DFT results

According to PBEsol+D3(BJ), Mg3PAs (Cmme) (-3% biaxial strain in the (100) plane, other dimensions held) has a calculated smallest direct gap of 0.714 eV. According to rev-vdW-DF2, MgPbO2 (P4mm) has a mean electron effective mass of 0.57 m_e. At the MS2 level, SiSn (P-3m1) shows a formation energy of 0.26 eV/atom. At the CHGNet 0.3.0 (machine-learned potential) level, Sr3CoIrO6 (#167) (+1.5% (0001) biaxial strain) shows an energy relative to the unstrained cell of 2.853 meV/atom and a mean in-plane stress, positive in tension of 2.096 GPa. According to GGA-PBEsol, Cs2Ag2Br3Cl3 (#42) (remark: doubtful) has a mean distance to the nearest neighbour of 2.716 Å and a mean distance from the Ag site to its first shell of neighbours of 2.492 Å. At the MACE-MPA-0 (machine-learned potential) level, Ni2InSn (#225) (remark: without LO-TO splitting) shows a highest zone-center phonon frequency of 146 cm-1. According to GGA-PBE, MoIr2B4 (Immm) has a formation energy of -0.20 eV/atom. According to LAK, NaAgS (I4/mmm) has a calculated band gap of 2.19 eV. At the GFN1-xTB (tight binding) level, Sn5GeSi10 (#3) (remark: without LO-TO splitting) shows a highest zone-center phonon frequency of 472 cm-1. At the MS2 level, SnGe2SiO8 (#12) shows a formation energy of -2.04 eV/atom. According to AM05, Au2Cu (P-3m1) (+1.5% biaxial strain in the (0001) plane, other dimensions held) has a density of states within about 0.2 eV of the Fermi level of 0.288 states/eV per atom, a mean Fermi velocity of 11.28 10⁵ m/s, an energy relative to the unstrained cell of 7.301 meV/atom and a mean in-plane stress, positive in tension of 4.905 GPa. At the MACE-MPA-0 (machine-learned potential) level, Ni2NCl (#115) shows a formation energy of -0.01 eV/atom. According to PET-OMAD-S (machine-learned potential), a 2D sheet of SnBi2Te4 has a formation energy of -0.23 eV/atom. At the vdW-DF-cx level, PtMoSi (#189) (at 3 GPa) shows a density of states within about 0.2 eV of the Fermi level of 0.597 states/eV per atom. According to MACE-MPA-0 (machine-learned potential), VZrSSe3 (P3m1) (remark: doubtful: it includes the strain energy of another functional's geometry) has a formation energy of -0.96 eV/atom. At the PET-OMAD-S (machine-learned potential) level, NbMo4 (#166) shows a formation energy of 0.35 eV/atom. At the GGA-PBE level, YCd4SbO4 (#123) (at 7.5 GPa) shows a volume of 17.0 Å³/atom. At the CHGNet 0.3.0+D3(BJ) (machine-learned potential) level, BPS4 (I222) (+3.6% biaxial strain in the (001) plane, other dimensions held) (remark: doubtful: it relaxed to a cell whose proportions differ from the given one's by over 8%) shows a lowest optical phonon at the zone centre (negative if imaginary) of 38.05 cm⁻¹. At the r²SCAN level, W3Nb4 (#166) shows a formation energy of 0.37 eV/atom. According to GGA-PBEsol, AlNbO4 (Pnc2) has a volume of 10.1 Å³/atom. According to PBEsol+D3(BJ), a 2D sheet of BSb has an ionization energy of 4.56 eV. At the GGA-PBEsol level, TaMoC2 (#164) shows a bulk modulus of 335 GPa. According to r²SCAN, W2B (I4/mcm) has a calculated band gap of 0.00 eV. Experimentally, it has a band gap of 0 eV (a metal, no gap). At the GGA-PBE level, Ge (Ia-3) shows a density of states within about 0.2 eV of the Fermi level of 0.198 states/eV per atom and an energy relative to the lonsdaleite structure of 120.8 meV/atom. At the GGA-PBEsol level, PbSi2CGe2 (Imm2) shows a volume of 20.9 Å³/atom. At the HSE level, Ba2In2O5 (Ima2) (+1.5% uniaxial strain along [001]) shows a calculated smallest direct gap of 2.126 eV. As measured, Ba2In2O5 (Ima2) has an optical gap of 2.94 eV (at an unstated temperature, by diffuse reflectance spectroscopy, on a polycrystal). At the r²SCAN level, Pb2ZrTiO6 (#225) (at 2.5 GPa) shows a calculated smallest direct gap of 2.918 eV. According to PBE+D3(BJ), InNbS4 (#187) (+3% uniaxial deformation along [11-20]) has a calculated band gap of 0.00 eV. At the GGA-PBEsol level, NiCu5 (P4/mmm) (+1% uniaxial strain along [100]) shows a lattice constant c of 10.54 Å, a density of 9.310 g/cm³, a mean distance to the nearest neighbour of 2.492 Å, a shortest distance from Ni to its first shell of neighbours of 2.471 Å, a longest distance from Ni to its first shell of neighbours of 2.535 Å and a mean transverse strain of -0.351 %. According to GGA-PBE, a 2D sheet of GeBiInTe4 (remark: doubtful) has an electron affinity of 5.11 eV. According to GGA-PBE, TiTa2Ni3 (#147) has a formation energy of -0.23 eV/atom. At the GGA-PBE level, FeCoNi (I4mm) (+2% biaxial strain in the (100) plane) shows a density of states within about 0.2 eV of the Fermi level of 1.099 states/eV per atom, a mean Fermi velocity of 2.615 10⁵ m/s, a spin polarisation near the Fermi level of -70.66 %, a largest spin moment on one atom of 2.660 μB, an energy relative to the unstrained cell of 7.475 meV/atom and a mean in-plane stress, positive in tension of 5.993 GPa.